Simulation summary

Calculations on the neutral v_Si defect (next to 1 Ge and 3 Si) in triclinic Sn6Ge3Si5 [P1, no. 1] (28-atom cell, from the pure elements) with DFT-LDA (remark: doubtful: it includes the strain energy of another functional's geometry) yield a defect formation energy of 2.28 eV. With DFT (PBEsol), we obtain for the neutral v_O defect (site 1 of 4) in trigonal ordered Mg0.25Zn0.75O [P3m1, no. 156] (32-atom cell) a mean outward shift of the defect site's first shell of neighbours of -0.099 Å and a largest shift of a host atom of 0.153 Å. Calculations on Sn3SiO8 [Pmmm] with HSE06@PBE yield a calculated band gap of 2.58 eV. Calculations on the neutral O_i defect in monoclinic indium gallium aluminum nitride InGa2Al3N6 [Cm, no. 8] (36-atom cell, from the pure elements) with r²SCAN+D3(BJ) (remark: doubtful: it includes the strain energy of another functional's geometry) yield a defect formation energy of 1.11 eV. Calculations on In2GaAsSb2 [Cm] with DFT (PBEsol) yield a volume of 30.3 Å³ per atom. Calculations on orthorhombic ordered W0.5Mo0.5Si2 [Cmme, no. 67] with DFT (PBEsol) yield a lattice constant a of 4.521 Å, a lattice constant b of 7.818 Å, a lattice constant c of 9.042 Å, a density of 8.150 g/cm³, a mean distance to the nearest neighbour of 2.589 Å and a shortest distance between two atoms of 2.580 Å. Calculations on trigonal Pd-In compound Pd2In3 [P-3m1, no. 164] with DFT (PBE) yield a calculated band gap of 0.00 eV. Calculations on a neutral Ru-on-Sb antisite in TaRuSb [F-43m] (24-atom cell) with DFT (PBE) (remark: doubtful: the moment doesn't fit the electron count, so bands are partly filled on this k-mesh) yield a calculated gap between filled and empty levels of 0.000 eV. Calculations on the (11-20) rhombohedral gallium tantalum carbide GaTaC2 surface [R3m, no. 160] (3.4 Å film) with PBE0@PBE yield an ionization potential of 4.97 eV. With revPBE, we obtain for the (110) orthorhombic platinum palladium silicide PtPdSi2 surface [Pmc21, no. 26] (9.2 Å film) (remark: doubtful: it includes the strain energy of another functional's geometry) a surface energy of 1.04 J/m². With DFT (PBE), we obtain for the (11-20) rhombohedral ordered Cd0.5Hg0.5Se0.5Te0.5 surface [R3m, no. 160] (9.1 Å film) a calculated smallest direct gap of 0.946 eV. Calculations on the (11-20) trigonal ordered Ga0.75Al0.25As surface [P3m1, no. 156] (10.0 Å film) with DFT (PBEsol) yield a surface energy of 0.63 J/m². With DFT (PBEsol), we obtain for the O_N defect (next to 3 V) in hexagonal gallium vanadium nitride Ga3V3N8 [P-6, no. 174] (1 in 16) a lattice constant a of 8.163 Å, a lattice constant c of 3.123 Å, a mean distance from the doped site to its 3 nearest neighbours of 1.888 Å and a change in volume per atom of 0.296 %. Calculations on the (010) monoclinic ordered In0.4Ga0.4Al0.2P surface [Cm, no. 8] (7.9 Å film) with r²SCAN+D4 (remark: doubtful: it includes the strain energy of another functional's geometry) yield a surface energy of 0.92 J/m². With PBE+U, we obtain for the (100) surface of Mg3Zn2O5 [C2/m] (12.9 Å film) a work function of 4.96 eV. Calculations on rhombohedral GeSiCSn [R3m, no. 160] with DFT (PBEsol) yield a lattice constant a of 3.728 Å, a lattice constant c of 18.39 Å, a density of 5.209 g/cm³, a mean distance to the nearest neighbour of 2.097 Å and a shortest distance between two atoms of 1.893 Å. With HSE06@PBE, we obtain for a free-standing 2D crystal of antimonselite (Sb2Se3) (1 layer) an ionization potential of 5.54 eV. In the lab, Sb2Se3 (orthorhombic, Pbnm setting, Pnma) shows an ionisation energy of 5.13 eV ((100) face, XPS valence band edge and secondary electron cut-off). Calculations on a neutral B interstitial in Ti2HfCN2 [P3m1] (24-atom cell, from the pure elements) with DFT (PBEsol) yield a defect formation energy of 2.83 eV. With DFT (PBEsol), we obtain for the (010) monoclinic ordered Pt2Ge0.5Si0.5 surface [C2/m, no. 12] (6.0 Å film) a calculated band gap of 0.00 eV. Calculations on a free-standing 2D crystal of BN with DFT-LDA yield an electron affinity of 1.47 eV. Calculations on the Ga_Ge defect (next to 2 Ge and 2 Si) in monoclinic Ge2Si4C [Cm, no. 8] (25% Ga) with PBE+D3(BJ) yield a density of states within about 0.4 eV of the Fermi level of 0.119 states/eV per atom. Calculations on the (100) orthorhombic cobalt tungsten phosphide CoWP surface [Pnma, no. 62] (11.6 Å film) with PET-OMAD-S (machine-learned potential) yield a surface energy of 3.04 J/m². Calculations on substitutional vanadium on the molybdenum site in tetragonal ordered W0.5Mo0.5O3 [P4mm, no. 99] (1 in 4) with r2SCAN meta-GGA yield a calculated widest gap near the Fermi level of 0.609 eV and a calculated gap between filled and empty levels of 0.000 eV. With DFT (PBE), we obtain for orthorhombic SiO2 [Pna21, no. 33] a volume of 15.5 Å³ per atom. Measurements on SiO2 (P3121) find a volume of 12.62 Å³/atom (diffraction).